9R-RuBaO3 (R-3m), +1% biaxial strain in the (0001) plane by r2SCAN → a-axis lattice constant 5.811 Å, c-axis length 21.45 Å, density 6.823 g cm⁻³, mean nearest-neighbour (NN) spacing 2.178 Å, minimum first-shell coordination distance d_min of Ru 1.981 Å, maximum first-shell Ru–neighbour separation r_max 2.007 Å [measured: unstrained RuBaO3 (9R, R-3m): a = 5.75, c = 21.6 Å (ceramic)]
NpSi (P21/m), +3% biaxial strain in the (100) plane by PBEsol (remark: doubtful: this method may have relaxed the cell to another structure than the given one) → a-axis lattice constant 4.726 Å, b 3.688 Å, c-axis length 8.856 Å, density 11.41 g cm⁻³, mean nearest-neighbour (NN) spacing 2.661 Å, minimum first-shell coordination distance d_min of Np 2.869 Å
ZrGeSeTe3 (Cmc21) by r2SCAN+D3(BJ) → a-axis lattice constant 3.947 Å, b 16.80 Å, c-axis length 10.52 Å, density 5.960 g cm⁻³, mean nearest-neighbour (NN) spacing 2.645 Å
GeSe2 (I-42d), at 4 GPa by HSE06 → a-axis lattice constant 5.415 Å, c-axis length 9.923 Å, density 5.264 g cm⁻³, mean nearest-neighbour (NN) spacing 2.347 Å, minimum first-shell coordination distance d_min of Se 2.347 Å, maximum first-shell Se–neighbour separation r_max 2.347 Å [measured: GeSe2 (I-42d) at ambient pressure: a = 5.731, c = 9.691 Å (powder X-ray diffraction); GeSe2 (amorphous) at ambient pressure: density = 4.16 g/cm³ (293 K)]
In2Al4As5Bi (P3m1), -0.75% biaxial strain in the (0001) plane by HSE06 → a-axis lattice constant 4.146 Å, c-axis length 20.74 Å, density 4.954 g cm⁻³, mean nearest-neighbour (NN) spacing 2.509 Å, minimum first-shell coordination distance d_min of Bi 2.638 Å, maximum first-shell Bi–neighbour separation r_max 2.725 Å
RuNb3 (P4/mmm) by r2SCAN → a-axis lattice constant 4.556 Å, c-axis length 3.215 Å, density 9.450 g cm⁻³, mean nearest-neighbour (NN) spacing 2.788 Å
Al6AuCuLa6Si4 (P-62m), +1.5% biaxial strain in the (0001) plane by r2SCAN → a-axis lattice constant 7.369 Å, c-axis length 8.733 Å, density 5.532 g cm⁻³, mean nearest-neighbour (NN) spacing 2.867 Å, minimum first-shell coordination distance d_min of Al 2.704 Å, maximum first-shell Al–neighbour separation r_max 2.939 Å
Cu3Ni2Co2 (Imm2) by PBEsol → a-axis lattice constant 2.457 Å, b 3.558 Å, c-axis length 17.26 Å, density 9.375 g cm⁻³, mean nearest-neighbour (NN) spacing 2.449 Å, minimum first-shell coordination distance d_min of Ni 2.440 Å
PdLa2As2 (P6_3/mmc), at 1 GPa by r2SCAN → a-axis lattice constant 4.385 Å, c-axis length 15.07 Å, density 7.066 g cm⁻³, mean nearest-neighbour (NN) spacing 2.869 Å, minimum first-shell coordination distance d_min of Pd 2.532 Å, maximum first-shell Pd–neighbour separation r_max 2.532 Å
In3Pu (P4/mmm) by PBEsol (remark: not the ground state) → a-axis lattice constant 4.574 Å, c-axis length 4.588 Å, density 10.18 g cm⁻³, mean nearest-neighbour (NN) spacing 3.234 Å [measured: In3Pu (partially ordered AuCu3 type, Pm-3m): density = 9.9 g/cm³ (X-ray)]
Cd5Se3Te2 (C2/m), at 1.5 GPa by r2SCAN → a-axis lattice constant 13.67 Å, b 4.099 Å, c-axis length 10.13 Å, density 7.104 g cm⁻³, mean nearest-neighbour (NN) spacing 2.819 Å, average nearest-neighbor distance at the 6-coordinate Cd site 2.913 Å
Al3BP3Sb (Amm2) by r2SCAN → a-axis lattice constant 3.828 Å, b 7.647 Å, c-axis length 10.95 Å, density 3.174 g cm⁻³, mean nearest-neighbour (NN) spacing 2.218 Å
Zn4CdMgSe6 (P3m1) by HSE06 → a-axis lattice constant 4.103 Å, c-axis length 20.22 Å, density 4.913 g cm⁻³, mean nearest-neighbour (NN) spacing 2.488 Å, minimum first-shell coordination distance d_min of Mg 2.536 Å, maximum first-shell Mg–neighbour separation r_max 2.576 Å
MoV2Ge2 (P4/mbm), +1% biaxial strain in the (110) plane by r2SCAN → a-axis lattice constant 6.596 Å, c-axis length 3.340 Å, density 7.843 g cm⁻³, mean nearest-neighbour (NN) spacing 2.513 Å, minimum first-shell coordination distance d_min of Mo 2.550 Å, maximum first-shell Mo–neighbour separation r_max 2.578 Å
Ni2PtFe2Mn (Pmmm) by PBEsol → a-axis lattice constant 2.610 Å, b 3.566 Å, c-axis length 7.714 Å, density 11.08 g cm⁻³, mean nearest-neighbour (NN) spacing 2.514 Å
C14H12N2S4 (P-1), at 2 GPa by r2SCAN+D3(BJ) → a-axis lattice constant 4.068 Å, b 8.628 Å, c-axis length 9.431 Å, density 1.757 g cm⁻³, mean nearest-neighbour (NN) spacing 1.196 Å, S-site bond distance averaged over the first neighbor shell 1.690 Å
MnO4 (P2/m), spins ferromagnetic by rev-vdW-DF2 → a-axis lattice constant 4.190 Å, b 2.749 Å, c-axis length 4.581 Å, density 3.818 g cm⁻³, mean nearest-neighbour (NN) spacing 1.625 Å, interaxial angle β in the conventional cell 101.4 °
TaRuFeAl (F-43m) by r2SCAN → a-axis lattice constant 6.023 Å, density 11.09 g cm⁻³, mean nearest-neighbour (NN) spacing 2.608 Å
PbSnSi6C4Ge4 (Amm2) by r2SCAN → a-axis lattice constant 6.435 Å, b 7.795 Å, c-axis length 10.70 Å, density 5.154 g cm⁻³, mean nearest-neighbour (NN) spacing 2.089 Å
Ag3K3SbAs (R3m), at 4.5 GPa by HSE06 → a-axis lattice constant 5.851 Å, c-axis length 21.23 Å, density 5.048 g cm⁻³, mean nearest-neighbour (NN) spacing 2.865 Å, minimum first-shell coordination distance d_min of K 3.156 Å, maximum first-shell K–neighbour separation r_max 4.039 Å
SnTa2ZrSe8 (P2/m), -1% uniaxial strain along [010] by r2SCAN+rVV10 → a-axis lattice constant 8.933 Å, b 3.622 Å, c-axis length 9.125 Å, density 6.784 g cm⁻³, mean nearest-neighbour (NN) spacing 2.607 Å, minimum first-shell coordination distance d_min of Zr 2.670 Å
HgCdBeSe3 (P3m1), +0.5% biaxial strain in the (0001) plane by HSE06 → a-axis lattice constant 4.130 Å, c-axis length 10.23 Å, density 6.140 g cm⁻³, mean nearest-neighbour (NN) spacing 2.445 Å, minimum first-shell coordination distance d_min of Se 2.183 Å, maximum first-shell Se–neighbour separation r_max 2.637 Å
RhCo4RuMoTa (Amm2) by r2SCAN → a-axis lattice constant 4.178 Å, b 5.253 Å, c-axis length 9.037 Å, density 12.00 g cm⁻³, mean nearest-neighbour (NN) spacing 2.522 Å, minimum first-shell coordination distance d_min of Mo 2.536 Å
α-KrF2 by r2SCAN+D3(BJ) (remark: doubtful) → a-axis lattice constant 4.108 Å [measured: a = 4.179, c = 6.489 Å (single crystal, 148 K, single-crystal X-ray diffraction)]